Computed values

## orthorhombic ordered Sn<sub>0.5</sub>Ge<sub>0.5</sub>O<sub>2</sub> (space group #65), -0.75% isotropic strain within the (001) plane
HSE06@PBE results
calculated energy band gap: 2.85 eV

## InAlO3 (space group P63/mmc), at 6 GPa
GW (G0W0 from PBE) results
calculated energy band gap: 4.08 eV

## orthorhombic silver gallium antimonide Ag<sub>6</sub>GaSb (space group #25)
optB88-vdW results
calculated energy band gap: 0.00 eV

## molybdenum(IV) telluride, ultrathin sheet, both in-plane lattice constants changed by +2.4%
hybrid DFT (HSE06) results
calculated energy band gap: 1.30 eV

## h-boron nitride
DFT (PBE) results
calculated energy band gap: 3.54 eV
measured: band gap = 6.4 eV (hexagonal, approximate)

## tetragonal stannic oxide (space group #137), at the lattice parameters of ZrO<sub>2</sub>
DFT (LDA) results
calculated energy band gap: 0.71 eV
measured: unstrained SnO2 (P42/mnm): band gap = 3.59 eV

## CuAlTe2 (space group I-42d), +2.4% uniaxial strain along [110]
DFT (PBEsol) results
calculated energy band gap: 1.18 eV
measured: unstrained CuAlTe2 (I-42d): band gap = 2.06 eV (approximate)

## MgCdSn2O6 (space group R3)
DFT (r2SCAN) results
calculated energy band gap: 2.39 eV